How well do first-principles methods describe IrSbS (Pca21)?

Volume
- calculated, PBEsol: 18.25 Å³/atom
- calculated, PET-OMAD-S (machine-learned potential): 18.25 Å³/atom
- calculated, vdW-DF3-opt2: 18.7 Å³/atom
- calculated, r²SCAN+D3(BJ): 18.41 Å³/atom
- calculated, SevenNet-l3i5 (machine-learned potential): 18.99 Å³/atom
- calculated, HSE06: 18.35 Å³/atom
- calculated, rev-vdW-DF2: 18.76 Å³/atom
- calculated, r²SCAN+rVV10: 18.49 Å³/atom
- calculated, r2SCAN: 18.68 Å³/atom
- calculated, PET-OMat-S+D3(BJ) (machine-learned potential): 18.34 Å³/atom
- measured: 18.23 Å³/atom (diffraction)